DFT results

Calculations on Mg$_{3}$CdZn$_{2}$O$_{6}$ in Cm (+2.4% biaxial strain in the (001) plane) with PBEsol+U (remark: doubtful: it includes the strain energy of another functional's geometry) yield an energy relative to the unstrained cell of 10.29 meV/atom.

Calculations on Hg$_{3}$CdS$_{2}$Te$_{2}$ in P4/mmm with PET-MAD-S 1.6 (machine-learned potential) yield a lowest optical phonon at the zone centre (negative if imaginary) of -33.92 cm⁻¹.

With PBEsol, we obtain for monoclinic lanthanum tantalate (+1.5% uniaxial strain along [100]) a longest distance from O to its first shell of neighbours of 2.032 Å and a mean transverse strain of -0.292 %.

Calculations on ordered In$_{0.5}$Al$_{0.5}$Bi in R$\bar{3}$m with PET-OMAD-S (machine-learned potential) yield a volume of 28 Å³ per atom.

With LDA, we obtain for Cu4GaAsO8 in I-4m2 a net moment of 0.0 μB per atom.

Calculations on Ta$_{6}$NbC$_{7}$ in R$\bar{3}$m (at 6 GPa) with PBEsol yield a density of states within about 0.4 eV of the Fermi level of 0.307 states/eV per atom.

Calculations on tetragonal Mn2K2RbF7 in I4/mmm, No. 139 (ε_biax = +1.5% in the (001) plane) with vdW-DF (remark: not the ground state) yield a mean electron mass of 3.16 electron masses.

With r²SCAN, we obtain for ScNbSi in Fmmm a density of states within about 0.2 eV of the Fermi level of 0.466 states/eV per atom.

With PBE, we obtain for BaSrZr$_{2}$O$_{6}$ in Amm2 (+3.38% shear strain between [100] and [010]) (remark: doubtful) a hole mass (harmonic mean over directions) of 1.339 m_e.

With MACE-MPA-0 (machine-learned potential), we obtain for Y$_{2}$ZnSe$_{4}$ in Fd$\bar{3}$m a lowest optical phonon at the zone centre (negative if imaginary) of 48.23 cm⁻¹.

With LDA, we obtain for Cs$_{3}$HBr$_{2}$ in P$\bar{6}$m2 a calculated band gap of 2.8 eV.

With PBE, we obtain for TaNbP2 in Pmm2 (+1.6% uniaxial strain along [010]) a longest distance from Ta to its first shell of neighbours of 2.553 Å and a mean transverse strain of -0.597 %.

With r²SCAN, we obtain for RbAg$_{4}$In$_{6}$ in P$\bar{6}$m2 (at 4 GPa) a volume of 23 Å³ per atom.

Calculations on Ba$_{2}$ZrTiO$_{6}$ in P4/mmm with optB88-vdW (remark: doubtful) yield a mean electron mass of 0.69 electron masses.

With PBE, we obtain for NiAg2Hg in C2/m (-0.8% biaxial strain in the (100) plane) a lattice constant a of 10.22 Å, a lattice constant b of 2.960 Å, a lattice constant c of 4.702 Å, a density of 11.67 g/cm³, a mean distance to the nearest neighbour of 2.720 Å and a shortest distance from Hg to its first shell of neighbours of 2.778 Å.

Calculations on hexagonal close-packed nickel (-2.4% biaxial strain in the (11-20) plane) with PBE yield a net moment of 0.6 μB per atom. When unstrained Ni (fcc, Fm-3m) is measured, the saturation moment per atom is 0.606 μB (0 K).

With PET-OMAD-S (machine-learned potential), we obtain for Si$_{3}$CGe$_{2}$ in P3m1 (-1.5% biaxial strain in the (10-10) plane) an energy relative to the unstrained cell of 5.285 meV/atom and a mean in-plane stress, positive in tension of -3.238 GPa.

With PBE, we obtain for NiZnSe2 in R-3m (-0.8% biaxial strain in the (0001) plane) a strain normal to the (0001) plane of 0.813 %.

With r²SCAN, we obtain for MoMnN in F222 (remark: doubtful) a calculated band gap of 0.0 eV.

Calculations on Ta$_{2}$NbWO$_{8}$ in P2/m with r²SCAN (remark: doubtful: it includes the strain energy of another functional's geometry) yield an energy of formation of -2.6 eV per atom.

With PBE+D3(BJ), we obtain for rock-salt scandium mononitride a volume of 11 Å³ per atom. Experimentally, ScN (Fm-3m) has a volume of 11.46 Å³/atom (diffraction).

Calculations on InCuO in Aem2 with SevenNet-0 (machine-learned potential) yield an energy of formation of -0.5 eV per atom.

Calculations on SrMgCuAs$_{2}$ in P3m1 with PBEsol yield a density of 4.842 g/cm³, a mean distance to the nearest neighbour of 2.662 Å, a lattice constant a of 4.188 Å, a lattice constant c of 7.346 Å and a mean distance from the As site to its 4 nearest neighbours of 2.565 Å.

With HSE06@PBE, we obtain for MgCdZn$_{2}$O$_{4}$ in Pm (+1.2% uniaxial strain along [010]) a calculated band gap of 2.3 eV.